rock-salt NaBr by PBE+D3(BJ) -> cell volume per atom 26.1 Å³/atom [measured: volume 26.64 Å³/atom (diffraction)]
rhombohedral Li₈VO₆ [R3̄, rhombohedral], (0001) biaxial strain, ε = -1% by SevenNet-0 (machine-learned potential) -> cell volume per atom 8.4 Å³/atom
orthorhombic Sc₂GaN₃ [Immm, orthorhombic] by PET-OMAD-S (machine-learned potential) -> cell volume per atom 10.6 Å³/atom
KScZr2O6 [Amm2] by MACE-MPA-0 (machine-learned potential) -> cell volume per atom 14.8 Å³/atom
monoclinic Ti₇TaSiC₃ [Cm, monoclinic] by PET-OMAD-S (machine-learned potential) -> cell volume per atom 14.4 Å³/atom
monoclinic CoPtNi₂Si₄ [Pm, monoclinic], -2% strain applied along the [001] axis by SevenNet-l3i5 (machine-learned potential) -> cell volume per atom 12.7 Å³/atom
orthorhombic Ga₂AlPAs₂ [Imm2, orthorhombic], (001) biaxial strain, ε = -0.5% by GFN1-xTB (tight binding) -> cell volume per atom 22.6 Å³/atom
orthorhombic InGa₃P₄ [Amm2, orthorhombic] by GFN1-xTB (tight binding) -> cell volume per atom 23.2 Å³/atom
monoclinic Ni₅B₃O₉F [Cm, monoclinic] by PBE+U -> cell volume per atom 9.8 Å³/atom
Sr2GaNbO6 [P4/mmm] by SevenNet-l3i5 (machine-learned potential) -> cell volume per atom 13.0 Å³/atom
K2RbSbCl6 [Fm-3m] by LAK -> cell volume per atom 36.7 Å³/atom
orthorhombic Ba₂BiNbO₆ [Amm2, orthorhombic], under 2.5 GPa pressure by PBEsol (remark: doubtful: the k-mesh, or the interpolation on it, may be too coarse) -> cell volume per atom 16.0 Å³/atom